{"formula": "LiAgBeSiTe4", "sg": "I-4", "xc": "r2SCAN+rVV10", "modulus of rigidity [GPa]": 18, "Young's modulus [GPa]": 47}
{"formula": "LiZnGaAs₂", "sg": "P4̄m2", "xc": "r²SCAN", "V/N [Å³ per atom]": 19}
{"formula": "KNbSe₂", "sg": "P6₃/mmc", "xc": "r2SCAN+rVV10", "density ρ [g/cm³]": 5.33, "ΔE vs. competing phases [meV atom⁻¹]": 7, "cohesive energy [eV per atom]": 4.47}
{"formula": "BaNbF₇", "sg": "P2₁/m", "case": "gap: G0W0", "xc": "G₀W₀@r2SCAN", "calculated G0W0 direct quasiparticle gap [eV]": 8.93}
{"formula": "Y₂Rh", "sg": "Fm3̄m", "xc": "r²SCAN", "density ρ [g/cm³]": 5.95, "ΔE vs. competing phases [meV atom⁻¹]": 98, "cohesive energy [eV per atom]": 5.13, "total density of states (TDOS) at EF [per eV per atom]": 1.04}
{"formula": "HoCoSi", "sg": "Pnma", "case": "(101)-oriented surface", "xc": "r²SCAN", "work function Φ [eV]": 2.9}
{"formula": "Li₆Mg₂CdSi₃Te₁₂", "sg": "I4̄", "case": "(103)-oriented surface", "xc": "r²SCAN", "surface energy per unit area [J/m^2]": 0.3}
{"formula": "2H delafossite CuCoO₂", "case": "without spin polarization", "xc": "r2SCAN+U", "V/N [Å³ per atom]": 10, "observed": "CuCoO2 (R-3m): volume 10.05 Å³/atom (diffraction)"}
{"formula": "Zn₂GeSiN₄", "sg": "P2₁", "xc": "r²SCAN", "modulus of rigidity [GPa]": 114, "Young's modulus [GPa]": 288}
{"formula": "Tb₂Ni₆InAl₉", "sg": "P6/mmm", "xc": "r²SCAN", "incompressibility [GPa]": 126}
{"formula": "L12 Fe₃Pd", "sg": "Pm3̄m", "xc": "r²SCAN", "density ρ [g/cm³]": 8.73, "ΔE vs. competing phases [meV atom⁻¹]": 89, "cohesive energy [eV per atom]": 4.50, "total density of states (TDOS) at EF [per eV per atom]": 0.95}
{"formula": "CsInAs4", "sg": "C2", "case": "temperature: 600, bands: hse06, carriers: electrons, doping: 19", "xc": "AMSET without the carriers' screening of phonons (r2SCAN's bands fitted to HSE06's, with spin-orbit coupling)", "AMSET-calculated electron mobility μe at 600 K [cm² V⁻¹ s⁻¹]": 30, "AMSET electron mobility along the second-best axis at 600 K [cm² V⁻¹ s⁻¹]": 33, "POP share of the total electron scattering rate at 600 K (pure crystal) [%]": 94, "polar optical phonon scattering rate of electrons in the pure crystal at 600 K [per ps]": 115.5, "AMSET-calculated mobility at 600 K for an electron concentration of 10¹⁹ cm⁻³ [cm² V⁻¹ s⁻¹]": 25, "electron conductivity σn at 600 K (10¹⁹ electrons/cm³, AMSET) [S/cm]": 40}
{"formula": "Ag₂BiNi₂V₂O₈(AsO₄)", "sg": "C2/c", "xc": "r2SCAN+U", "V/N [Å³ per atom]": 13}
{"formula": "Y2Ag7O2Br7Cl2", "sg": "I4/mmm", "xc": "r²SCAN", "incompressibility [GPa]": 45}
{"formula": "Li₁₅MgCu₈Sn₈", "sg": "F4̄3m", "xc": "r²SCAN", "heat of formation [eV per atom]": -0.3}
{"formula": "Al₂Rh₄O₉", "sg": "P3̄c1", "case": "temperature: 300, mass of: Al, mass: 102.9", "xc": "Boltzmann equation in r2SCAN, with Al's mass set to 102.9", "Tr(κph)/3 at room temperature from the phonon Boltzmann equation at the r2SCAN level, with one atomic species assigned a different mass [W/mK]": 27.22, "maximum directional κL at room temperature from the r2SCAN phonon Boltzmann transport equation with one element's mass modified [W/mK]": 28.90, "lattice thermal conductivity along the least conductive direction at room temperature (BTE, r2SCAN, one element's atomic mass modified) [W/mK]": 23.86, "lattice thermal conductivity anisotropy κ_max/κ_min at room temperature with one element's mass changed (BTE, r2SCAN)": 1.21, "isotopically pure average lattice thermal conductivity at room temperature (r2SCAN, BTE, one element's mass changed) [W/mK]": 27.31, "r²SCAN BTE mode-averaged phonon linewidth normalized by frequency at room temperature with mass substitution on one element [%]": 0.87}
{"formula": "RaTiSe3", "sg": "P21", "case": "no spin", "xc": "r2SCAN+rVV10", "calculated energy band gap [eV]": 0.0}
{"formula": "HfVO3", "sg": "Pna21", "xc": "r2SCAN+U", "maximum on-site magnetic moment [μ_B]": 2.15, "spontaneous magnetization [T]": 0.00, "FM stabilisation energy against the most favourable competing order [meV per magnetic atom]": -17}
{"formula": "DyPaNi₂B₈", "sg": "Imm2", "xc": "r²SCAN", "remark": "4f levels left out", "calculated energy band gap [eV]": 0.0}
{"formula": "boron fluoride oxide", "sg": "Pca2₁", "xc": "HSE06", "calculated energy band gap [eV]": 11.2}
{"formula": "Ti₅MoB₄C₂N₂", "sg": "R3̄m", "xc": "r²SCAN", "density ρ [g/cm³]": 5.51, "ΔE vs. competing phases [meV atom⁻¹]": 62, "cohesive energy [eV per atom]": 6.78, "total density of states (TDOS) at EF [per eV per atom]": 0.20}
{"formula": "CsK2P", "sg": "P63mc", "case": "(21-30) surface", "xc": "r2SCAN+rVV10", "surface energy per unit area [J/m^2]": 0.3}
{"formula": "scandium orthoaluminate", "sg": "R3̄", "xc": "HSE06", "calculated direct band gap [eV]": 6.49, "density ρ [g/cm³]": 3.99, "ΔE vs. competing phases [meV atom⁻¹]": 71, "observed": "ScAlO3 (perovskite, Pnma): density 4.28 g/cm³"}
{"formula": "rock-salt InSb", "sg": "Fm-3m", "xc": "r2SCAN+rVV10", "density ρ [g/cm³]": 7.08, "ΔE vs. competing phases [meV atom⁻¹]": 145, "cohesive energy [eV per atom]": 2.78, "total density of states (TDOS) at EF [per eV per atom]": 0.59, "observed": "InSb (F-43m): density 5.775 g/cm³ (298 K), cohesive energy 2.79 eV per atom (atomisation enthalpy)"}